Crystal; Space group; Case; Functional; Volume [A^3/atom]; observed
rock-salt CaTe; -; -; r²SCAN+D3; 31.8; volume = 31.93 Å³/atom (diffraction)
Na2Te; Fm-3m; -; PBEsol; 31.9; volume = 32.42 Å³/atom (diffraction)
pyrite-type OsS2; -; -; MACE-MPA-0 (a learned potential that was trained on PBE), at its own relaxed structure and not DFT's; 15.1; volume = 14.79 Å³/atom (diffraction)
NiLuC2; Amm2; -; PBE; 11.6; -
wolframite-type WFeO4; -; -; revPBE; 11.5; volume = 11.25 Å³/atom (diffraction)
ZnSm2BaO5; Pnma; -; BLYP; 15.5; volume = 14.64 Å³/atom (diffraction)
cotunnite-type PbBr2; Pnma; -; MS2; 31.0; volume = 30.32 Å³/atom (diffraction)
In3Ce; Pm-3m; -; r²SCAN+rVV10; 25.4; volume = 25.80 Å³/atom (diffraction)
euclase (BeAlSiO5H); -; -; RPBE; 9.2; volume = 8.67 Å³/atom (diffraction)
Pb3Y5; P6_3/mcm; -; PBEsol; 28.4; -
Gd5Si3; P6_3/mcm; -; PBEsol; 24.5; volume = 25.19 Å³/atom (diffraction)
eulytite (Bi4Si3O12); -; -; BEEF-vdW; 15.2; volume = 14.28 Å³/atom (diffraction)
HgSO4; Pmn2_1; -; r2SCAN; 12.8; volume = 12.59 Å³/atom (diffraction)
kyawthuite (BiSbO4); -; -; optB88-vdW; 13.4; volume = 12.86 Å³/atom (293 K, diffraction)
BiTeI; P3m1; -; vdW-DF2; 43.6; -
Co2B; I4/mcm; -; vdW-DF3-opt2; 8.6; volume = 8.85 Å³/atom (diffraction)
monoclinic double perovskite NbInSr2O6; -; -; r²SCAN+rVV10; 13.3; volume = 13.36 Å³/atom (diffraction)
chalcopyrite InAgS2; -; -; PBEsol; 23.9; volume = 24.16 Å³/atom (diffraction)
fluorite TbO2; Fm-3m; valence configuration includes 4f; r2SCAN; 12.2; volume = 11.81 Å³/atom (diffraction)
rock-salt TmTe; Fm-3m; valence configuration includes 4f; BLYP; 33.6; volume = 27.57 Å³/atom (diffraction)
MnP-type RhGe; -; -; PBE0; 14.8; volume = 15.01 Å³/atom (diffraction)
zinc-blende ZnS; -; -; BLYP; 21.3; volume = 19.09 Å³/atom (diffraction)
La2O2Te; I4/mmm; -; vdW-DF3-opt2; 21.9; volume = 22.13 Å³/atom (diffraction)
Au2Er; I4/mmm; -; r²SCANh; 20.1; volume = 19.94 Å³/atom (diffraction)
K2SO4; Pnma; -; rVV10; 15.3; volume = 15.50 Å³/atom (diffraction)
Heusler SnZrNi2; -; -; r²SCAN0; 15.1; volume = 15.45 Å³/atom (diffraction)
9R-RuBaO3; R-3m; -; r²SCANh; 13.7; volume = 13.78 Å³/atom (diffraction)
Y3Sc2Al3O12; Ia-3d; -; PBE+D3; 11.7; volume = 11.55 Å³/atom (diffraction)
Heusler Mn2VAl; Fm-3m; -; r²SCAN0; 15.4; -
body-centered cubic Li; -; -; HSEsol; 20.7; volume = 21.63 Å³/atom (293 K, diffraction)
LaIr2; Fd-3m; -; r2SCAN; 19.0; volume = 18.92 Å³/atom (diffraction)
skutterudite Ru4CeSb12; -; -; rVV10; 25.1; -